DFT results

- orthorhombic CsPbBr3 (Pnma), -2.4% uniaxial strain along [100]: r²SCAN mean atomic volume 38 Å^3/atom [observed: unstrained CsPbBr3 (Pnma): volume 39.66 Å³/atom (293 K, diffraction)]
- CaLaPdCu (Amm2): GGA-PBEsol bulk modulus B_0 56 GPa
- Na2LaScSeS3 (Pm), biaxial ε_∥ = +2%, (010) plane: HSE06 mean atomic volume 24 Å^3/atom
- VSiSb (P4/nmm): r²SCAN density of states within about 0.2 eV of the Fermi energy 0.201 states/eV per atom, polarization-averaged intraband plasma energy 1.899 eV, in-plane Drude plasma frequency 1.986 eV, c-axis Drude plasma frequency 1.711 eV, direction-averaged resistivity scaling figure of merit (ρ_0λ) 51.64 10⁻¹⁶ Ω m², basal-plane ρλ 45.43 10⁻¹⁶ Ω m²
- SrCu3O4 (Cmmm): MACE-MPA-0 (machine-learned potential) enthalpy of formation -1.2 eV atom⁻¹
- AlVO4 (F-43m): GGA-PBEsol Poisson's ratio (Voigt–Reuss–Hill average) 0.393, polycrystalline longitudinal sound velocity 8.341 km/s, polycrystalline transverse sound velocity 3.510 km/s, Θ_D (elastic) 427.9 K
- Sc2SbSe (R3m): PET-MAD-S 1.6 (machine-learned potential) C44 43.38 GPa, Poisson's ratio (Voigt–Reuss–Hill average) 0.261, polycrystalline longitudinal sound velocity 5.001 km/s, polycrystalline transverse sound velocity 2.843 km/s, Θ_D (elastic) 328.6 K
- BeS (P4_2/mnm), biaxial ε_∥ = +3%, (001) plane: r²SCAN mean atomic volume 16 Å^3/atom